Relaxed structures from a DFT study of 2H-MoTe2 (P63/mmc) with Sb on 6.25% of the Te sites (1.6×10²¹ cm⁻³); bulk layered crystal, periodic array of neutral dopants, at the undoped r2SCAN+rVV10 lattice

They can include metastable forms, forms that only their symmetry keeps from distorting, and reference structures, such as a clean host or a free molecule. Many lattices were held, and may come from another functional.

A doped cell (Mo8SbTe15), relaxed in r2SCAN+rVV10 on the undoped crystal's lattice:
{"group": "P3m1", "cell": {"a": 7.084, "c": 14.181}, "sites": [["Mo", "1a", 0, 0, 0.2542], ["Mo", "1c", "2/3", "1/3", 0.7424], ["Mo", "3d", 0.0005, 0.5002, 0.2548], ["Mo", "3d", 0.1668, 0.3337, 0.7432], ["Sb", "1a", 0, 0, 0.6153], ["Te", "1a", 0, 0, 0.8692], ["Te", "1c", "2/3", "1/3", 0.1277], ["Te", "1c", "2/3", "1/3", 0.3807], ["Te", "3d", 0.0007, 0.5003, 0.6174], ["Te", "3d", 0.1659, 0.3319, 0.381], ["Te", "3d", 0.1668, 0.3337, 0.1273], ["Te", "3d", 0.5006, 0.0013, 0.8704]]}
